## wurtzite BeO [#186], (11-20) facet, 10.8 Å thick film
DFT (PBEsol) results
calculated lowest direct band-gap energy E_dir: 6.110 eV
experiment: bulk BeO (P63mc): band gap = 10.59 eV (ground-state structure, not zinc-blende)

## 1T-Se2Sn, freestanding sheet, number of layers: 1
HSE06@PBE results
calculated lowest direct band-gap energy E_dir: 1.766 eV
experiment: bulk Se2Sn (CdI2 type, P-3m1): smallest direct gap = 1.62 eV (single crystal, 300 K, forbidden direct transitions, optical absorption edge)

## In4AlP5 [Imm2], (100) surface, 8.3 Å film
PBE+D3 results
calculated lowest direct band-gap energy E_dir: 1.470 eV
experiment: Al0.2In0.8P (P63mc): band gap = 1.8 eV (nanostructure, 300 K, broad cathodoluminescence peak assigned to the shell)

## Bi4S3Te3 [#8], freestanding sheet, number of layers: 1
PBE+D3(BJ) results
calculated lowest direct band-gap energy E_dir: 1.269 eV
experiment: bulk Bi2Te1.5S1.5 (alloy, R-3m): band gap = 0.2 eV (ARPES at 10-80 K)